Simulation summary

At the PBEsol level, HfTa2CN2 [P3m1] shows a density of 14.64 g/cm3, a mean nearest-neighbour distance of 2.202 angstrom, a unit cell dimension a of 3.145 angstrom, a c lattice constant of 7.685 angstrom and a Ta-site bond length averaged over the 6 nearest neighbours of 2.203 angstrom.
Experimentally, YAu (Pm-3m) has a = 3.559 Å (diffraction). At the PBEsol level, B2 YAu [Pm-3m] shows a density of 10.63 g/cm3, a mean nearest-neighbour distance of 3.072 angstrom, a unit cell dimension a of 3.547 angstrom and an Au-site bond length averaged over the 8 nearest neighbours of 3.072 angstrom.
As measured, BP (cubic, F-43m) has a density of 2.9 g/cm³ (298 K). According to r2SCAN, rock-salt BP has a density of 3.438 g/cm3, a mean nearest-neighbour distance of 2.161 angstrom, a unit cell dimension a of 4.322 angstrom and a min. NN distance for B of 2.161 angstrom.
Experimentally, LiH (Fm-3m) has a density of 0.8 g/cm³ (rock-salt) and a = 4.093 Å (fcc, 298 K). According to PBEsol, LiH [Fm-3m, no. 225] has a density of 0.842 g/cm3, a mean nearest-neighbour distance of 1.986 angstrom, a unit cell dimension a of 3.973 angstrom and a Li-site bond length averaged over the 6 nearest neighbours of 1.986 angstrom.